Calculated properties

formula  space group  case  theory  remark  result  measured
Mg6IrPd2  P-3m1  neutral Pd vacancy, 36-atom cell  HSE  -  density of states within about 0.4 eV of the Fermi energy 0.306 states/eV per atom  -
ZrCo3Si2  C2/m, No. 12  -  r2SCAN+rVV10  -  density of states within about 0.4 eV of the Fermi energy 0.629 states/eV per atom  -
ZrCo5  F-43m, No. 216  copper substituting for cobalt (16-fold site), on 1 of 20 sublattice sites  GGA-PBEsol  -  density of states within about 0.4 eV of the Fermi energy 1.347 states/eV per atom; spin polarization P close to the Fermi level -65.22 %; net spin magnetization integrated over the cell 23.65 Bohr magnetons; largest local magnetic moment (spin contribution) 1.655 Bohr magnetons  -
Ti3Nb3Si4  Amm2, No. 38  -  r²SCAN  -  density of states within about 0.4 eV of the Fermi energy 0.371 states/eV per atom  -
Y5Ir2O12  C2/m  -  r²SCAN  -  density of states within about 0.4 eV of the Fermi energy 0.199 states/eV per atom; spin polarization P close to the Fermi level -80.59 %; largest local magnetic moment (spin contribution) 0.750 Bohr magnetons  -
La3InO3  C2/m, No. 12  neutral carbon at an interstitial site, 28-atom supercell  HSE  doubtful  density of states within about 0.4 eV of the Fermi energy 0.171 states/eV per atom  -
Ta4AlC3 MAX phase  -  silver substituting for aluminum, 16.7% Ag doping  vdW-DF3-opt2  -  density of states within about 0.4 eV of the Fermi energy 0.256 states/eV per atom  -
LaPtCu4  F-43m, No. 216  neutral copper vacancy defect, 24-atom supercell  r²SCAN  -  density of states within about 0.4 eV of the Fermi energy 0.435 states/eV per atom  -
Ti  P6/mmm  Cr substituting for Ti (11-fold site), 1 in 36  r2SCAN+rVV10  -  density of states within about 0.4 eV of the Fermi energy 1.082 states/eV per atom  -
HfNbO4  P-421m, No. 113  neutral oxygen vacancy defect (next to 2 Hf and 1 Nb), 24-atom supercell  r²SCAN  -  density of states within about 0.4 eV of the Fermi energy 0.395 states/eV per atom  -
Cs2RhBr5  P4/mmm, No. 123  -  GGA-PBEsol  -  density of states within about 0.4 eV of the Fermi energy 0.959 states/eV per atom  -
Ca5Pt2  P-1, No. 2  scandium substituting for calcium (10-fold site), on 1 of 20 sublattice sites  HSE  -  density of states within about 0.4 eV of the Fermi energy 0.476 states/eV per atom  -
Ti6CuRhPt4  I4/mmm  -  LDA  -  density of states within about 0.4 eV of the Fermi energy 1.059 states/eV per atom  -
tetragonal Pt3Al  P4/mbm, No. 127  -  r2SCAN-L  -  density of states within about 0.4 eV of the Fermi energy 0.551 states/eV per atom  -
WAl5  P6322, No. 182  indium substituting for tungsten, on 1 of 8 sublattice sites  mBEEF  -  density of states within about 0.4 eV of the Fermi energy 0.278 states/eV per atom  -
DyRh2Si2  I4/mmm, No. 139  zirconium substituting for dysprosium, on 1 of 5 sublattice sites  HSE  -  density of states within about 0.4 eV of the Fermi energy 0.289 states/eV per atom; spin polarization P close to the Fermi level 0.89 %; net spin magnetization integrated over the cell 20.29 Bohr magnetons; largest local magnetic moment (spin contribution) 5.055 Bohr magnetons  -
Au5Cu3  Cmmm, No. 65  -  HSEsol  -  density of states within about 0.4 eV of the Fermi energy 0.208 states/eV per atom  -
Ca2TiNi3As4  C222  Pb substituting for As (site 3 of 3), 1 in 12  GGA-PBEsol  doubtful: the average over energy may be far from the value at the Fermi level itself, and can even change the other way  density of states within about 0.4 eV of the Fermi energy 0.488 states/eV per atom  -
Pd4Pt2CoAl2  Cm, No. 8  -  SOGGA  -  density of states within about 0.4 eV of the Fermi energy 0.788 states/eV per atom; spin polarization P close to the Fermi level -50.49 %; largest local magnetic moment (spin contribution) 1.786 Bohr magnetons  -
Nb8N  P42/mnm, No. 136  fluorine substituting for nitrogen, on 1 of 4 sublattice sites  r²SCAN  -  density of states within about 0.4 eV of the Fermi energy 0.830 states/eV per atom  -
VMoO5  P4/n, No. 85  -  rVV10  -  density of states within about 0.4 eV of the Fermi energy 0.123 states/eV per atom; spin polarization P close to the Fermi level 44.79 %; largest local magnetic moment (spin contribution) 0.643 Bohr magnetons  ordered moment = 0.41 μB (for V, 2 K, neutron powder diffraction)
Mg2ZrPt3  P-3m1, No. 164  neutral magnesium vacancy defect (site 1 of 3), 36-atom supercell  HSE  -  density of states within about 0.4 eV of the Fermi energy 0.413 states/eV per atom  -
Sn3Ge4Si5  Cm, No. 8  -  rMS-RPBEl  -  density of states within about 0.4 eV of the Fermi energy 0.082 states/eV per atom  -
ZrVCu2Ge4  P4mm, No. 99  -  HSE  -  density of states within about 0.4 eV of the Fermi energy 0.209 states/eV per atom  -
LaYOs4  F-43m  Zr substituting for Y, 1 in 4  TM  -  density of states within about 0.4 eV of the Fermi energy 1.059 states/eV per atom  -
V3Co7  C2/m, No. 12  manganese substituting for vanadium (next to 12 Co), on 1 of 9 sublattice sites  r²SCAN  doubtful  density of states within about 0.4 eV of the Fermi energy 0.891 states/eV per atom; spin polarization P close to the Fermi level -32.95 %; net spin magnetization integrated over the cell 15.38 Bohr magnetons; largest local magnetic moment (spin contribution) 3.298 Bohr magnetons  -
Sc2AsO  R-3m  Ga substituting for As, 1 in 7  MS-B86bl  -  density of states within about 0.4 eV of the Fermi energy 0.444 states/eV per atom  -
NpIrSn  P-62m, No. 189  silicon substituting for tin, on 1 of 9 sublattice sites  LDA  -  density of states within about 0.4 eV of the Fermi energy 2.180 states/eV per atom; spin polarization P close to the Fermi level 82.79 %; net spin magnetization integrated over the cell 29.86 Bohr magnetons; largest local magnetic moment (spin contribution) 3.239 Bohr magnetons  -
Ca2SnBiO6  R3, No. 146  neutral hydrogen at an interstitial site, 30-atom supercell  AM05  -  density of states within about 0.4 eV of the Fermi energy 0.084 states/eV per atom  -
HfZr6N7  C2/m  -  optB88-vdW  -  density of states within about 0.4 eV of the Fermi energy 0.314 states/eV per atom  -
ScFeAl5  P4/mmm, No. 123  -  v2-sregTM  doubtful: the average over energy may be far from the value at the Fermi level itself, and can even change the other way  density of states within about 0.4 eV of the Fermi energy 0.437 states/eV per atom  -
Ba3CaAu  Pm-3m, No. 221  neutral native barium interstitial, 35-atom supercell  MS-B86bl  doubtful: a label or description may not fit the structure that was computed  density of states within about 0.4 eV of the Fermi energy 1.244 states/eV per atom  -